1T-NiTe2 [P-3m1] | r2SCAN+D4 | formation energy from the elements -0.24 eV/atom [measured: formation enthalpy -21 kcal/mol, or -0.304 eV/atom (298 K)]
rhombohedral Bi2Se3 [R-3m] | rVV10 | V/N 30.1 Å³ per atom [measured: volume 28.38 Å³/atom (diffraction)]
sodium trititanate (Na$_2$Ti$_3$O$_7$) [P2$_1$/m], at the r²SCAN equilibrium geometry | HISS | computed band gap 5.61 eV [measured: optical gap 3.7 eV (pristine, undoped, UV-vis diffuse reflectance)]
tetragonal cadmium diphosphide | HSE06+D3 | static ε$_r$ 9.6
α-Bi$_2$O$_5$Se | revPBE | V/N 18.4 Å³ per atom [measured: volume 15.91 Å³/atom (293 K, diffraction)]
spinel-type potassium tetracyanomercurate | r2SCAN0 | V/N 23.8 Å³ per atom [measured: volume 23.61 Å³/atom (diffraction)]
orthorhombic calcium chloride [Pnnm] | vdW-DF3-opt2 | V/N 27.2 Å³ per atom [measured: volume 28.09 Å³/atom (diffraction)]
rock-salt KCl [Fm-3m] | HSE06+D3 | static ε$_r$ 4.6 [measured: static permittivity 4.68 (temperature doubtful, printed as about 20 K)]
cubic BaTiO3 [Pm-3m] | PBEsol | formation energy from the elements -3.22 eV/atom [measured: BaTiO3 (P4mm): formation enthalpy -1659.8 kJ/mol (298 K)]
α-CsCl [Pm-3m] | vdW-DF-cx | formation energy from the elements -2.16 eV/atom [measured: formation enthalpy -433 kJ/mol, or -2.24 eV/atom (298 K)]
Heusler GeMnRu$_2$ | PBE0 | V/N 13.3 Å³ per atom
CuRbS$_3$Zr [Cmcm] | BEEF-vdW | formation energy from the elements -1.30 eV/atom
Pb2Nb2O3(SeO3)4 [C2/c] | LDA | unit-cell parameter a 26.401 Å | b lattice parameter 6.853 Å | lattice constant c 7.527 Å | beta 93.79 degrees
matlockite-type bismuth oxide iodide | revPBE+D3 | highest zone-centre mode frequency (LO/TO splitting included) 479 cm⁻¹
Heusler GaMn$_2$V | BEEF-vdW | formation energy from the elements -0.22 eV/atom
spinel cadmium indate [Fd$\bar{3}$m] | HSEsol | formation energy from the elements -1.56 eV/atom
cubic sodium molybdate | PBE0 | computed band gap 6.92 eV [measured: optical gap 4.57 eV (absorption edge from [F(R)hv]^2 plot, UV-Vis diffuse reflectance)]
D022 Pt$_3$V [I4/mmm] | BLYP | unit-cell parameter a 3.957 Å | lattice constant c 8.083 Å [measured: a = 3.86 Å (TiAl3 type (DO22))]
rock salt sodium bromide | LAK | computed band gap 5.22 eV [measured: band gap 7.1 eV]
AlCTi$_2$ MAX phase [P6$_3$/mmc] | OFR2 | bulk modulus B$_0$ 147 GPa [measured: bulk modulus 139.6 GPa (300 K, resonant ultrasound spectroscopy)]
monticellite (CaMgSiO4) [Pnma] | revTPSS | formation energy from the elements -3.02 eV/atom [measured: formation enthalpy -2262.7 kJ/mol (monticellite, 298.15 K)]
lithium iodide (LiI) [Fm$\bar{3}$m] | vdW-DF2 | elastic stiffness c33 28.0 GPa | elastic stiffness c44 14.3 GPa | elastic stiffness c66 14.3 GPa [measured: C44 14.15 GPa (295 K, adiabatic constant)]
lead germanate (Pb$_5$Ge$_3$O$_{11}$) [P3] | revTPSS | unit-cell parameter a 10.310 Å | lattice constant c 10.763 Å [measured: a = 10.229, c = 10.663 Å (298 K, diffraction)]
alpha-arsenic tritelluride [C2/m] | LDA, Reuss's bound, as under hydrostatic pressure | bulk modulus B$_0$ 36 GPa [measured: bulk modulus 24 GPa (powder, high-pressure X-ray diffraction)]
KBiSe2 [R-3m], on the r2SCAN+rVV10 structure | G0W0@HSE06 | computed band gap 2.09 eV [measured: band gap 1.09 eV (powder, diffuse reflectance)]
hexagonal tetraphosphorus decaoxide | rVV10 | computed band gap 5.18 eV [measured: P4O10 (amorphous): optical gap 8.6 eV (UV absorption edge)]
YTe3 [Cmcm] | rVV10 | unit-cell parameter a 4.387 Å | b lattice parameter 26.071 Å | lattice constant c 4.389 Å
tetragonal magnesium fluoride | r2SCAN | rigidity modulus μ of the isotropic aggregate 55.1 GPa | E$_{iso}$ 141 GPa | ν (polycrystalline) 0.277 | elastic stiffness c11 144 GPa | elastic stiffness c12 95.2 GPa | elastic stiffness c13 65.2 GPa [measured: shear modulus 53.9 GPa, Young's modulus 138.5 GPa (tetragonal), Poisson's ratio 0.27, C11 140 GPa (single crystal, at 273 or 293 K), C12 89.5 GPa (sellaite, single crystal), C13 62 GPa (single crystal)]
boron nitride (BN) [F$\bar{4}$3m] | PBE+D3 | formation energy from the elements -1.28 eV/atom [measured: formation enthalpy -1.383 eV/atom (cubic (c-BN), 298 K, fluorine combustion calorimetry)]
calcium metavanadate (CaV$_2$O$_6$) [C2/m] | SCAN | V/N 13.9 Å³ per atom
chalcopyrite cadmium tin arsenide | revPBE+D3 | bulk modulus B$_0$ 55 GPa
tetragonal Br$_5$CsPb$_2$ [I4/mcm] | MS2 | bulk modulus B$_0$ 15 GPa [measured: bulk modulus 11.5 GPa (tetragonal layered, high-pressure diffraction)]